DFT results

## half-Heusler HfPtSn
RPBE results
mean atomic volume: 22.1 A^3/atom
measured: volume 20.94 Å³/atom (diffraction)

## Th3P4-type Nd3Te4
optB88-vdW results
mean atomic volume: 31.1 A^3/atom
measured: volume 29.95 Å³/atom (diffraction)

## tetragonal BaC2 (space group I4/mmm)
rev-vdW-DF2 results
mean atomic volume: 22.6 A^3/atom

## WOF4 (space group P-1, No. 2)
SCAN results
mean atomic volume: 14.4 A^3/atom
measured: WOF4 (C2/m): volume 14.86 Å³/atom (diffraction)

## A15 V3Ga (space group Pm-3n, No. 223)
r2SCAN+D4 results
mean atomic volume: 13.8 A^3/atom

## cubic KCoF3
RPBE results
mean atomic volume: 14.8 A^3/atom
measured: volume 13.49 Å³/atom (diffraction)

## orthorhombic CaCl2 (space group Pnnm, No. 58)
HSEsol results
mean atomic volume: 27.5 A^3/atom
measured: volume 28.09 Å³/atom (diffraction)

## B2 TlBr
PBE0 results
mean atomic volume: 32.7 A^3/atom
measured: volume 31.52 Å³/atom (diffraction)

## tetragonal spinel ZnMn2O4
RPBE results
mean atomic volume: 11.6 A^3/atom
measured: volume 10.80 Å³/atom (diffraction)

## CoNb2O6 (space group Pbcn)
r2SCAN0 results
mean atomic volume: 11.2 A^3/atom
measured: volume 11.32 Å³/atom (diffraction)

## Eu2W3O12 (space group C2/c, No. 15)
r2SCAN+D3 results
mean atomic volume: 13.8 A^3/atom
measured: volume 13.89 Å³/atom (diffraction)

## Cs2MgSn3Se8 (space group P2_12_12_1, No. 19)
GGA-PBEsol results
mean atomic volume: 32.9 A^3/atom
measured: volume 33.29 Å³/atom (293 K, diffraction)

## chalcopyrite MgSiP2 (space group I-42d)
GGA-PBE results
mean atomic volume: 21.2 A^3/atom
measured: volume 20.65 Å³/atom (diffraction)

## SrGa2S4 (space group Fddd, No. 70)
HSEsol results
mean atomic volume: 22.9 A^3/atom

## K3Ta2AsS11 (space group Cc)
r²SCAN results
mean atomic volume: 25.5 A^3/atom
measured: volume 24.22 Å³/atom (100 K, diffraction)

## MnPSe3 (space group R-3, No. 148)
revTPSS results
remark: it relaxed far from the starting structure
mean atomic volume: 29.7 A^3/atom

## FeSi-type OsSi
PET-OMATPES (a learned potential that was trained on r2SCAN), at its own relaxed structure and not DFT's results
mean atomic volume: 13.5 A^3/atom
measured: volume 13.22 Å³/atom (diffraction)

## KEuPSe4 (space group P21/m)
LAK results
mean atomic volume: 30.2 A^3/atom
measured: volume 29.30 Å³/atom (173 K, diffraction)

## NaYTe4O10 (space group P4_2/nbc, No. 133)
revTPSS results
mean atomic volume: 17.1 A^3/atom
measured: volume 16.82 Å³/atom (298 K, diffraction)

## bcc Fe (space group Im-3m)
OFR2 results
mean atomic volume: 10.9 A^3/atom
measured: volume 11.78 Å³/atom (diffraction)

## half-Heusler ZrCoSb (space group F-43m)
MS2 results
mean atomic volume: 18.4 A^3/atom

## cubic SrCl2
PET-OMat (a learned potential that was trained on PBE), at its own relaxed structure and not DFT's results
mean atomic volume: 29.1 A^3/atom
measured: volume 28.30 Å³/atom (diffraction)

## wurtz-stannite AgCd2GaS4
RPBE results
mean atomic volume: 25.1 A^3/atom
measured: volume 23.30 Å³/atom (293 K, diffraction)

## A15 Cr3Ga
GGA-PBEsol results
mean atomic volume: 11.7 A^3/atom
measured: volume 12.58 Å³/atom (diffraction)